DFT results

* Ni<sub>5</sub>HfO<sub>10</sub>B<sub>2</sub> (Pnma, No. 62): r2SCAN+U average volume per atom 9.8 Å3/atom [experimental value: volume 9.78 Å³/atom (diffraction)]